Computed values

Q: What does PBEsol give for mitrofanovite Pt3Te4 (under 2 GPa pressure)?
A: The average volume per atom is 22.5 A^3/atom.
As measured, Pt3Te4 (R-3m) at ambient pressure has a volume of 23.21 Å³/atom (diffraction).

Task: estimate the HSE06 result for A15 Ti3Ir (Pm-3n).
Answer: average volume per atom 15.5 A^3/atom
As measured, it has a volume of 15.64 Å³/atom (diffraction).